Computed values

formula & space group & case & method & result & measured \\
\hline
Al4AsSe3 & I4/mmm & - & DFT-r2SCAN & E$_{form}$ -0.45 eV per atom & - \\
1T-TiS2 & P-3m1 & +1.2% shear strain between [1-100] and [11-20] & HISS & calculated minimum direct energy gap 1.481 eV & - \\
ZnTiN2 & I-42d & +1.12% shear strain between [001] and [100] & DFT-r2SCAN & static relative permittivity 14.5 & - \\
SnGe$_4$C & I$\bar{4}$m2, #119 & 3 GPa & r²SCAN+rVV10 & N(E) within ~0.2 eV of E$_F$ 0.166 states/eV per atom & - \\
ScTiSnN & P6$_3$mc, #186 & - & WC & calculated band gap 0.00 eV & - \\
manganese metasilicate & R$\bar{3}$, #148 & - & r²SCAN+rVV10 & largest atomic spin magnetic moment 4.486 Bohr magnetons & - \\
SrHOI & P6$_3$mc, #186 & biaxially strained by -3% in the (0001) plane & DFT (LDA) & static relative permittivity 7.4 & - \\
SrCaPb$_2$O$_6$ & Pmc2$_1$, #26 & using the SrCaTi$_2$O$_6$ cell parameters & DFT-HSE06 & calculated band gap 2.77 eV & - \\
baddeleyite-type NbNO & P2$_1$/c, #14 & - & DFT-PBEsol & cell volume per atom 10.6 A^3/atom & volume 10.65 Å³/atom (diffraction) \\
eta-AuSn4 & Ccce & +0.8% uniaxial strain along [100] & DFT-r2SCAN & unit-cell edge length a 6.542 angstrom; unit-cell edge length b 11.98 angstrom; c-axis lattice parameter 6.523 angstrom; theoretical density 8.726 g/cm³; average nearest-neighbor distance ⟨d$_{NN}$⟩ 2.897 angstrom; shortest center-to-vertex distance in the Sn coordination polyhedron 2.897 angstrom & AuSn4 (Ccce): a = 6.516 Å (298 K, Bond X-ray diffractometry, on the paper's own axes); unstrained AuSn4 (η, PtSn4 type, Aea2): density 9.2 g/cm³ \\
CaTaO$_3$ & Imma, #74 & - & DFT-PBEsol & cell volume per atom 12.2 A^3/atom & - \\
IrRhPt$_{10}$ & C2/m, #12 & - & HSE12 & calculated band gap 0.00 eV & - \\
Sc2Ru3Ir & R-3m & - & DFT-r2SCAN & c$_{33}$ 301.9 GPa; c$_{44}$ 68.66 GPa; Poisson's ratio (Voigt–Reuss–Hill average) 0.365; v$_L$ (polycrystal) 5.448 km s⁻¹; transverse wave speed c$_T$ in a polycrystalline solid 2.514 km s⁻¹; θ$_D$ from elastic constants 332.9 K & - \\
Ti$_2$Pt$_2$NiCuAl$_2$ & P$\bar{4}$m2, #115 & ε_[001] = -3%, uniaxial & MACE-MPA-0 (machine-learned potential) & cell volume per atom 14.3 A^3/atom & - \\
Rh$_3$PtAl$_4$ & Pmmm, #47 & - & BEEF-vdW & cell volume per atom 13.9 A^3/atom & - \\
Zr2Ru3IrSi3 & Amm2 & - & HSE12 & calculated band gap 0.00 eV & - \\